{"formula": "SnSiGe2", "sg": "R3m", "case": "In substituting for Sn, 1 in 7", "xc": "rev-vdW-DF2", "substitution energy [eV]": 0.31}
{"formula": "BaSeS", "sg": "Cc", "xc": "optB88-vdW", "calculated widest gap near the Fermi level [eV]": 1.081, "calculated gap between filled and empty levels [eV]": 1.081}
{"formula": "Ge3N4 (trigermanium tetranitride)", "case": "(0001)-oriented film, about 8 Å thick, with P for the outermost N", "xc": "DFT (PBE)", "electron affinity [eV]": 4.77}
{"formula": "ZnTe", "sg": "F-43m", "case": "Bi substituting for Te, 1 in 16", "xc": "DFT (PBEsol)", "substitution energy [eV]": 1.82}
{"formula": "trirutile lithium hexafluorotitanate", "case": "(001) slab, 18.1 Å film", "xc": "DFT (PBE)", "ionization potential [eV]": 8.38}
{"formula": "AuSb2 (gold diantimonide)", "sg": "Pa-3", "case": "(001) slab, 13.3 Å film", "xc": "DFT (PBEsol)", "surface energy [J/m2]": 0.49}
{"formula": "Fe2CoNi", "sg": "P4/mmm", "case": "(110) surface, 8.2 Å film", "xc": "DFT (PBE)", "work function [eV]": 4.71}
{"formula": "rock-salt ZrN", "sg": "Fm-3m", "case": "(001) surface, 4.6 Å film", "xc": "DFT (PBE)", "mean distance to the nearest neighbour [Å]": 2.241, "distance between the film's outermost nuclei [Å]": 2.350, "shortest distance between two atoms [Å]": 2.241}
{"formula": "In3Al2GaN6", "sg": "P31m", "xc": "DFT (r2SCAN)", "electron effective mass [m_e]": 0.15}
{"formula": "tetragonal thallium indium selenide", "xc": "PET-OMAD-S (machine-learned potential)", "volume [Å³/atom]": 27.1, "expt.": "volume 27.90 Å³/atom (diffraction)"}
{"formula": "InGa3TeSe3", "sg": "P3m1", "case": "P incorporated on the Te sublattice (P_Te), under -0.75% of biaxial strain in the (0001) plane (on the ordered crystal's own axes), 1 in 4", "xc": "r2SCAN+D3(BJ)-ATM", "remark": "doubtful: the moment doesn't fit the electron count, so bands are partly filled on this k-mesh", "net spin moment of the cell [μB]": 0.556, "largest spin moment on one atom [μB]": 0.070}
{"formula": "AuPd3In", "sg": "Cm", "xc": "DFT (PBEsol)", "density of states within about 0.4 eV of the Fermi level [states/eV per atom]": 0.598}